Calculations on Ca2YbIn2H2 [No. 139] with GGA-PBEsol yield a resistivity ρ at 300 K of 29.1 μΩ cm.
Calculations on MgB [P63/mmc] with r²SCAN yield a resistivity ρ at 300 K of 6.9 μΩ cm.
Calculations on ThRhIn5 [P4/mmm] with GGA-PBEsol yield a resistivity ρ at 300 K of 15.5 μΩ cm.
Measurements on Pt2Si (I4/mmm) find a resistivity of 35.2 μΩ cm (film, 295 K, four-point probe). Calculations on Pt2Si [No. 139] with GGA-PBEsol yield a resistivity ρ at 300 K of 4.2 μΩ cm.